Crystal & Symmetry & Case & measured & Method & Volume [Å³/atom] \\
\hline
Cu-Al compound Cu2Al5 & R-3m, #166 & +1.6% biaxial strain parallel to (0001) & - & DFT-r2SCAN & 15 \\
Mn-Sn compound Mn3Sn & P63/mmc, #194 & - & - & DFT-PBEsol & 13 \\
niobium oxide (NbO2) & I41/amd, #141 & +1.5% biaxial strain parallel to (001) & unstrained NbO2 (I41/a): volume = 11.69 Å³/atom (diffraction) & DFT-PBEsol & 12 \\
famatinite-type In3GaAs4 & - & under uniaxial strain of +3% in the [001] direction & - & BEEF-vdW & 29 \\
barium lanthanum niobium oxide (BaLa2Nb2O9) & I4/mmm, #139 & - & - & r²SCAN+D3(BJ) & 14 \\
Al-W compound AlW7 & P4/mmm, #123 & - & - & GFN1-xTB (tight binding) & 17 \\
CoFe4Ni3 & C2 & - & - & DFT-r2SCAN & 11 \\
La-Ga compound LaGa2 & P6/mmm, #191 & under uniaxial strain of -1% in the [1-100] direction & unstrained LaGa2 (P6/mmm): volume = 23.71 Å³/atom (diffraction) & PET-OMat-S (machine-learned potential) & 24 \\